Computed values

compound  space group  system  method  remark  result  observed
tetragonal Cs2PtCl4  P4/mmm  Cu_Pt defect, site fraction 1/4  r2SCAN+D3(BJ)-ATM  -  computed energy separation between the highest filled and lowest empty states 1.047 eV  -
monoclinic Sn3GeSi2  Cm  -  r²SCAN  -  shortest distance between non-H atoms 2.409 Å  -
rhombohedral Cs4AsI  R-3m  Ge_As defect, site fraction 1/4  r²SCAN  doubtful  c lattice constant 30.36 Å  -
Cu2ZnSnSe4  I-42m  Ag substituting for Cu, 1 in 8  PBEsol  -  substitution energy E_sub 0.32 eV  -
tetragonal ZrTiCu2Si4  P4mm  neutral Si_i defect, supercell of 32 atoms  BLYP  -  N(E) within ~0.4 eV of EF 0.251 states/eV per atom  -
triclinic Ga8P5As3  P1  neutral P_As defect (site 2 of 3), 32-atom supercell, elemental reference states  r²SCAN  -  E_f -0.15 eV  -
NaCuC2  P4/mmm  (110) surface, 7.9 Å film  PBEsol  -  computed lowest direct band-gap energy E_dir 1.208 eV  -
NiFe  P4/nmm  -  LDA  -  N(E) within ~0.2 eV of EF 1.111 states/eV per atom; average vF 2.654 10⁵ m/s; electron spin polarization in an energy window around EF -0.47 %; largest local magnetic moment (spin contribution) 2.277 μB  NiFe (alloy, Fm-3m): ordered moment = 2.6 μB (for Fe, neutron diffuse scattering)
orthorhombic Ir2Si  Pnma  Sb_Ir defect (site 1 of 2), site fraction 1/16  optB88-vdW  -  N(E) within ~0.4 eV of EF 0.492 states/eV per atom  -
trigonal InZnVF6(11-20) surface  P312  thickness t = 10.7 Å  HSE06  -  largest local magnetic moment (spin contribution) 1.642 μB  -
CsMnVCl6  P312  neutral V interstitial, 27-atom cell, from the pure elements  MACE-MPA-0 (machine-learned potential)  -  E_f 1.29 eV  -
tetragonal FrLiWO4  I-4  neutral V_Li defect, supercell of 28 atoms  r²SCAN  -  computed largest gap near EF 5.088 eV; computed energy separation between the highest filled and lowest empty states 0.000 eV  -
CoIn2  Fddd  (100) surface, 7.7 Å film  r²SCAN  doubtful: the cells may differ in a second way, such as a distortion that only some of them made, so their differences needn't come from the stated change  shortest interatomic contact 2.343 Å  -
trigonal Mg3Y3Cu2Zn  P31m  Ni_Cu defect, site fraction 1/6  r²SCAN  -  N(E) within ~0.4 eV of EF 0.725 states/eV per atom  -
triclinic K2H2SeS  P1  -  WC  doubtful: it includes the strain energy of another functional's geometry  ΔHf -0.70 eV per atom  -
monoclinic LaNi2GeN  C2/c  neutral V_Ni defect, 30-atom supercell, elemental reference states  LDA  doubtful: it includes the strain energy of another functional's geometry  E_f 1.50 eV  -